Simulation summary

GGA-PBEsol predicts that Mg2Pd (space group I4/mcm) has a ρel-ph (T = 300 K, lowest-resistivity direction) of 6.02 uOhm cm, a ρ_max/ρ_min over crystal directions of 2.00, a resistivity due to phonon scattering at 77 K, calculated with Ziman's formula of 1.09 uOhm cm, a temperature coefficient of the phonon-limited resistivity at room temperature of 0.37 % per K, a Drude scattering time τ at room temperature of 25.6 fs and a plasma frequency (PBEsol) of 5.15 eV. In experiments on LaOF (phase not stated), the density is 6.02 g/cm³. r²SCAN gives rhombohedral lanthanum oxyfluoride (space group R-3m) a mass per unit volume of 6.04 g cm⁻³, a decomposition energy ΔEd (compound minus competing phases) of -58 meV per atom and a cohesive energy (E_coh) of 6.71 eV/atom. In the lab, AgTaO3 (R3c) shows a volume of 12.10 Å³/atom (diffraction). r2SCAN+rVV10 gives silver tantalate (space group R-3c) a volume of 12.0 A^3/atom. GGA-PBEsol predicts that Sr2PdTiO6 (space group C2/m) has a magnetic moment per atom of 0.00 μB per atom. r²SCAN gives Zn2(SO4)S (space group P21) a largest principal effective mass of holes of 9.01 mₑ, an energy separation to the next band at the valence band maximum of 0.25 eV, a smallest splitting between the lowest and next conduction bands near the conduction band minimum of 0.41 eV and a minimum energy spacing between the highest and second-highest valence bands near the band edge of 0.06 eV. r2SCAN+rVV10 gives CaIn4I4Br2 (space group P4/mnc) a volume of 34.7 A^3/atom. r²SCAN gives PrThB4C4 (space group P4/m) a mass per unit volume of 6.88 g cm⁻³, a decomposition energy ΔEd (compound minus competing phases) of 13 meV per atom and an electronic DOS g(EF) of 0.26 per eV per atom. r2SCAN+rVV10 predicts that KBiO2 (space group R-3m) has a mass per unit volume of 6.77 g cm⁻³, a decomposition energy ΔEd (compound minus competing phases) of 114 meV per atom and a cohesive energy (E_coh) of 3.72 eV/atom. r²SCAN predicts that Cs2Li(OH)3 (space group P-62m) has a magnetic moment per atom of 0.00 μB per atom. r2SCAN+rVV10 predicts that KAu2Cd3Sb (space group P4/nmm) has a mass per unit volume of 8.90 g cm⁻³, a decomposition energy ΔEd (compound minus competing phases) of 61 meV per atom, a cohesive energy (E_coh) of 2.48 eV/atom and an electronic DOS g(EF) of 0.21 per eV per atom. r²SCAN predicts that Cs8Au3 (space group Pm-3m) has a largest site-resolved magnetic moment of 0.06 μ_B, a magnetization of 0.04 T and a magnitude of the spin polarization at the Fermi level of 17 %. HSE gives tritin octafluoride (space group P2_1/c) a calculated E_gap of 4.50 eV. r²SCAN gives Nb2Pt3InSn2 (space group Imm2) a mass per unit volume of 10.28 g cm⁻³, a cohesive energy (E_coh) of 5.31 eV/atom and an electronic DOS g(EF) of 0.58 per eV per atom. r2SCAN+rVV10 predicts that K2RhC6Sb2 (space group P-3m1) has a magnetic moment per atom of 0.00 μB per atom. GGA-PBEsol predicts that VNiP (space group P-62m) has an average linear CTE at room temperature from full quasi-harmonic PBEsol calculations of 8.9 ppm/°C and a proportion of the expansion from γ > 0 modes offset by γ < 0 modes at room temperature in PBEsol of 0.0 %. HSE gives KH3F4 (space group R-3c) a calculated E_gap of 9.99 eV.